First-principles data

* rutile chromium dioxide (P4₂/mnm), (001) face, t_film = 4.4 Å: WC electron affinity (EA) 5.84 eV
* TaNbWS₆ (Cm), sheet, 2 monolayers: PBE+D3(BJ) electron affinity (EA) 5.77 eV
* CaZn₂Sb₂ (P-3m1), (10-11) face, t_film = 3.5 Å: DFT-PBE electron affinity (EA) 3.58 eV
* Pb₃SO₆ (P2₁/m), sheet, 1L: rev-vdW-DF2 electron affinity (EA) 3.44 eV
* WSeTe (P-3m1), sheet, 3 layers: r²SCAN+D3(BJ) (remark: doubtful) electron affinity (EA) 3.92 eV
* Bi₂Te₃ (bismuth telluride) (R-3m), sheet, 2 monolayers: TPSS electron affinity (EA) 4.41 eV; vs observed: Bi2Te3 (R-3m): electron affinity = 5.2 eV
* Cd2SSe (P3m1), (11-20) surface, 8.6 Å film: HSE06+D3(BJ) electron affinity (EA) 3.97 eV
* InGa₅N₆ (P31m), (10-10) face, t_film = 14.6 Å: DFT-PBEsol electron affinity (EA) 4.57 eV
* β-gallium oxide (C2/m), (100) face, t_film = 17.9 Å: revPBE electron affinity (EA) 4.53 eV; vs observed: electron affinity = 4 eV (single crystal, (100) face, photoemission spectroscopy)
* InGaPSb (P3m1), (11-20) face, t_film = 8.4 Å: DFT-PBE electron affinity (EA) 3.69 eV
* wurtzite SiGe (P63mc), (11-20) surface, 9.9 Å film, hydrogen-capped: DFT-PBEsol electron affinity (EA) 3.33 eV
* Rb₅H₄Cl (I4/mmm), (001) face, t_film = 6.2 Å: HSE06@PBE electron affinity (EA) 0.67 eV
* wurtzite aluminum phosphide (P6₃mc), (10-10) face, t_film = 13.5 Å: AM05 electron affinity (EA) 3.90 eV
* Cu₂InAlO₄ (P-3m1), (10-10) face, t_film = 8.0 Å: DFT-PBEsol electron affinity (EA) 4.46 eV
* Sn4S7Se (Cm), sheet, 2 layers: r²SCAN+rVV10 (remark: doubtful) electron affinity (EA) 5.34 eV
* ilmenite nickel titanate, (0001) face, t_film = 13.8 Å: DFT-PBE electron affinity (EA) 6.79 eV
* GaAl₃As₃Sb (Cm), (010) face, t_film = 10.2 Å: DFT (LDA) electron affinity (EA) 4.68 eV
* SbN (antimony nitride), sheet: DFT-PBEsol electron affinity (EA) 3.20 eV
* PbFCl (P63/mmc), (11-20) surface, 4.3 Å film: DFT (LDA) electron affinity (EA) 3.09 eV
* MgZnSe2 (P3m1), (11-20) surface, 8.2 Å film: DFT-PBEsol electron affinity (EA) 3.66 eV
* wurtzite cadmium telluride (P6₃mc), (11-20) face, t_film = 13.8 Å: DFT-PBEsol electron affinity (EA) 3.97 eV; vs observed: CdTe (zinc blende, F-43m): electron affinity = 4.28 eV (300 K)
* monoclinic lithium sulfate, (001) face, t_film = 8.0 Å: PBE+D3(BJ) electron affinity (EA) 1.28 eV
* SbGaSe₂Te, sheet: DFT-HSE06 (remark: doubtful) electron affinity (EA) 4.16 eV
* ScBiSSeTe, sheet: DFT (LDA) (remark: doubtful) electron affinity (EA) 5.21 eV